Simulation summary

PBEsol run on YNbO4 (yttrium orthoniobate) [P21, monoclinic], (100) surface plane, thickness t = 5.1 Å finished: calculated Eg (direct) = 2.882 eV [experimental value: bulk YNbO4 (C2/c): optical gap 4.3 eV (luminescence excitation spectrum)]
HSE06@PBE run on Cd2SeTe [P3m1, trigonal] finished: calculated Eg (direct) = 0.876 eV
HSE06 run on t-tellurium, (0001) surface plane, thickness t = 6.0 Å finished: calculated Eg (direct) = 1.350 eV [experimental value: bulk Te (P3121): band gap 0.33 eV (298 K)]
HSEsol run on AlB2N3 [Imm2, orthorhombic], (100) surface plane, thickness t = 6.8 Å finished: calculated Eg (direct) = 3.723 eV
LDA run on MoSeTe [P-3m1] finished: calculated Eg (direct) = 1.217 eV
HSE06@PBE run on wurtzite cadmium(II) telluride, (10-10) surface plane, thickness t = 15.8 Å finished: calculated Eg (direct) = 1.843 eV [experimental value: CdTe (P63mc): band gap 1.47 eV (film, UV-Vis absorption)]
PBE+D3 run on InSe (indium(II) selenide) [R3m, rhombohedral], freestanding sheet, 1 ML finished: calculated Eg (direct) = 1.746 eV [experimental value: bulk InSe (rhombohedral, R3m): smallest direct gap 1.35 eV]
PBE+D3(BJ) run on Bi2Sb2Se3Te3 [Cm], sheet, 3 layers finished: calculated Eg (direct) = 0.279 eV
MS2 run on wurtzite SiGe [P63mc, hexagonal] finished: calculated Eg (direct) = 1.025 eV
HSE06@PBE run on beta-Ga2O3 [C2/m], (100) surface, 11.9 Å film finished: calculated Eg (direct) = 3.950 eV [experimental value: bulk Ga2O3 (β, C2/m): smallest direct gap 4.9 eV (ARPES)]
LDA run on AlSe (aluminium monoselenide) [C2/m, monoclinic], freestanding sheet, 1 ML finished: calculated Eg (direct) = 2.427 eV
optB88-vdW run on romarchite (tin(II) oxide), freestanding sheet, 1 ML finished: calculated Eg (direct) = 3.107 eV [experimental value: bulk SnO (P4/nmm): smallest direct gap 2.27 eV]